- Li₄CuNBr₂ in #71: DFT-PBEsol (remark: doubtful) m_h* (harmonic average over directions) 1.099 m₀
- Zn2SnSiAs3P in P1: SevenNet-l3i5 (machine-learned potential) volume per atom 24 Å³ per atom
- TlInSeCl₆ in #82, -0.8% uniaxial strain along [001]: DFT (LDA) volume per atom 24 Å³ per atom
- CoAl3 in P63/mmc: DFT (LDA) volume per atom 13 Å³ per atom
- In2Sc3P3N2 in C2/m: DFT-HSE06 calculated E_g 0.0 eV
- LaCu₄In in #65: HSE03 softest optical mode frequency at q = 0 (negative if unstable) 65.40 cm^-1
- Sr2CaPbTe4 in P2/m: DFT-PBEsol ΔH_f -1.4 eV atom⁻¹
- NaYIn₂Cl₆ in #146, on the lattice of NaScIn2Cl6: evGW@r2SCAN calculated direct band gap 6.207 eV
- Ag₂NaInBr₄ in #10: DFT-PBEsol elastic-constant Debye temperature T_D 129.2 K
- Ag₂TlBiCl₆ in #146: DFT-HSE06 calculated E_g 4.0 eV
- Ti₃WZn₂ in #123: HISS volume per atom 16 Å³ per atom
- GdGaO₃ in #167: DFT-PBEsol D_calc 8.234 g cm⁻³, nearest-neighbor distance averaged over all atoms 2.023 Å, cell parameter a 5.453 Å, c-axis length 12.92 Å, average distance from the Ga site to its 6 nearest neighbors 1.966 Å
- Cd₅Se₃Te₂ in #44: DFT-HSE06 calculated direct band gap 1.304 eV [measured: CdSe0.6Te0.4 (hexagonal, P63mc): band gap = 1.55 eV (film, optical absorption)]
- Mg₄SiGeO₈ in #156: DFT-HSE06 calculated E_g 5.9 eV
- CuAl in #191: MACE-MPA-0 (machine-learned potential) softest optical mode frequency at q = 0 (negative if unstable) 51.71 cm^-1
- NbRuCo2 in P4/mmm: DFT-PBEsol elastic-constant Debye temperature T_D 520.3 K
- MoTiSiGe3 in C2: DFT-HSE06 volume per atom 15 Å³ per atom
- ZrRu₂Si in #225, -3% uniaxial strain along [001], other dimensions held: PET-MAD-S 1.6 (machine-learned potential) strain energy E_s 20.45 meV atom⁻¹, uniaxial stress σ (positive in tension) -15.52 GPa
- Zn₇Se₄S₂Te in #8: DFT-PBEsol ΔH_f -0.7 eV atom⁻¹
- FeCu₂Ga₄ in #139, on the lattice of FeCu2Al4: DFT-r2SCAN (remark: doubtful: the cells may be in different spin or electronic states, so their differences needn't come from the stated change) softest optical mode frequency at q = 0 (negative if unstable) 54.89 cm^-1
- Rb2TlInBr4 in P2/m, on the lattice of K2TlInBr4: GW (G0W0@r2SCAN) calculated direct band gap 4.451 eV
- Cd₂Sn₂S₃Se in #160: DFT-r2SCAN shear modulus (VRH average) 28.20 GPa, Young's modulus E in the Hill approximation 74.12 GPa, C11 103.9 GPa, C12 49.26 GPa, C13 49.35 GPa
- MgCdZn₂S₄ in #8, +1.6% biaxial strain in the (001) plane: DFT-r2SCAN volume per atom 22 Å³ per atom
- In2Al2PSbAs2 in Pm: DFT-r2SCAN effective mass of electrons 0.11 m₀
- c-BP, -3.6% biaxial strain in the (111) plane, other dimensions held: DFT-HSE06 calculated E_g 1.7 eV [measured: unstrained BP (adamantine, F-43m): band gap = 2.0 eV (300 K)]
- Cu₂ZrAs₂ in #164: PET-OMAD-S (machine-learned potential) (remark: without LO-TO splitting) highest phonon wavenumber at q = 0 (without LO–TO splitting) 246 cm^-1
- Ir₂MnGa in #123, on the lattice of Ir2ZnGa: DFT-r2SCAN softest optical mode frequency at q = 0 (negative if unstable) 110.6 cm^-1
- Cs6AgAu3I2 in I4mm: DFT (LDA) (remark: doubtful: it includes the strain energy of another functional's geometry) excess enthalpy over a mechanical mixture of P4/mmm Cs₃Au₂I and P4/mmm Cs₃Ag₂I 0.889 meV atom⁻¹
- Sc2S3 in Pnma: SevenNet-l3i5 (machine-learned potential) volume per atom 19 Å³ per atom
- MgSc₂ZrO in #123: DFT-r2SCAN volume per atom 18 Å³ per atom
- Li₂SOH₂ in #31: DFT-r2SCAN volume per atom 11 Å³ per atom
- Nb₃Rh in #223, -1% biaxial strain in the (111) plane: DFT-HSE06 density of states N(E) averaged over approximately E_F ± 0.2 eV 0.393 states/eV per atom, strain energy E_s 3.390 meV atom⁻¹, mean in-plane stress σ_∥ (positive = tensile) -3.331 GPa